| formula | symmetry | system | functional | remark | result | experimental value |
|---|---|---|---|---|---|---|
| Mg₅Zn intermetallic | Amm2 | (100) biaxial strain, ε = +3% | LDA | - | computed band gap E_g 0.0 eV | - |
| MoNiB2 | Pnma | - | PBEsol | - | density of states within about 0.4 eV of the Fermi energy 0.283 states/eV per atom | - |
| barium iridium oxide Ba₂IrO₄ | I4/mmm | in the Sr₂IrO₄ lattice | HSE06 | - | computed band gap E_g 0.0 eV | Ba2IrO4 (I4/mmm): band gap = 0.11 eV (film, 295 K, optical absorption edge) |
| Pb7SSe5Te | R3m | - | vdW-DF2 | - | computed minimum direct band gap 0.597 eV | - |
| Si3GeSn2 | P3m1 | -1% biaxial strain in the (0001) plane | mBEEF | - | computed band gap E_g 0.0 eV | - |
| Ga₄Al₃NAs₆ | R3m | - | GFN1-xTB (tight binding) | - | average volume per atom 21 Å³/atom | - |
| MoPd₆Au₂ intermetallic | C2/m | - | PBEsol | - | density 13.83 g/cm³; average nearest-neighbor distance 2.715 Å; length of lattice vector a 8.766 Å; b-axis length 3.945 Å; unit cell dimension c 8.264 Å; conventional unit-cell parameter β 108.6 degrees | - |
| CoPd4 | I4/m | spins ferromagnetic | r²SCAN | - | magnetization M 0.7 μB/atom | - |
| Mn₂FeCoNi₂ intermetallic | P3m1 | [11-20]–[1-100] shear strain: +3% | r²SCAN | - | density of states within about 0.2 eV of the Fermi energy 0.650 states/eV per atom; spin polarization near the Fermi level -55.41 %; largest atomic spin magnetic moment 3.628 μB; strain energy per atom 2.715 meV atom⁻¹; τ_shear 2.462 GPa | - |
| Ni₃In₂Bi intermetallic | P6₃/mmc | - | r²SCAN | - | average volume per atom 18 Å³/atom | - |
| Fe2CoPt2Ni3 | Pmmm | -2.25% uniaxial strain along [100] | PBEsol | - | magnetization M 1.3 μB/atom | - |
| sodium chloride NaCl₃ | R-3m | - | MS1 | doubtful | directionally averaged hole effective mass (harmonic mean) 2.483 mₑ | - |
| lutetium aluminum chloride LuAlCl₆ | C2 | - | HSE06+D3 | - | computed minimum direct band gap 6.257 eV | - |
| TiVCSi | P-3m1 | - | r2SCAN+rVV10 | - | formation energy -0.8 eV/atom | - |
| UO2Br | Cmcm | +2.4% uniaxial strain along [100], other dimensions held | vdW-DF2 | - | largest atomic spin magnetic moment 1.078 μB; strain energy per atom 11.44 meV atom⁻¹; uniaxial stress (tension positive) 6.734 GPa | - |
| Al₅P₂AsSb₂ | Imm2 | at 1.5 gigapascals | PBEsol | - | effective mass of electrons 0.24 mₑ | - |